[rigid-ion Morse (force field)] SrZrO3 (space group Pnma), +3% biaxial strain in the (100) plane: volume = 15 Å³/atom; vs expt.: unstrained SrZrO3 (Pnma): volume 13.79 Å³/atom (diffraction)
[PBEsol] NbRhCu4 (space group F-43m): volume = 13 Å³/atom
[rev-vdW-DF2] ClSeY (space group Pmmn, orthorhombic): bulk modulus = 28 GPa
[SCAN] HgPb3Te4 (space group P4/mmm, tetragonal), at 2 GPa (remark: doubtful): refractive index at 589 nm = 4.315, extinction coefficient at 589 nm = 4.454